First-principles data

Ta3Ni2Si (space group Fd-3m), neutral Ta vacancy, 24-atom cell, from the pure elements by PBE (remark: doubtful: it includes the strain energy of another functional's geometry) -> formation energy 2.29 eV
LaRu3Si2 (space group P6/mmm) by PBE -> lattice constant a 5.689 angstrom, unit-cell parameter c 3.610 angstrom [experiment: a = 5.676, c = 3.558 Å (powder XRD at room temperature)]
Mn<sub>2</sub>CrO<sub>4</sub> (space group C2/c, monoclinic), point defect Cl<sub>O</sub> (next to 2 Cr and 2 Mn), 1 in 16 by HSE06 -> calculated largest eigenvalue gap in the neighborhood of the Fermi level 1.492 eV, calculated energy gap between occupied and unoccupied states 1.492 eV, net spin magnetic moment per cell 9 Bohr magnetons, largest atomic spin magnetic moment 4.545 Bohr magnetons
Zn<sub>6</sub>Te<sub>5</sub>Se (space group P31m, trigonal), point defect In<sub>Zn</sub> (site 3 of 3), 5.56% In by r²SCAN (remark: doubtful: the moment doesn't fit the electron count, so bands are partly filled on this k-mesh) -> net spin magnetic moment per cell 0.719 Bohr magnetons, largest atomic spin magnetic moment 0.151 Bohr magnetons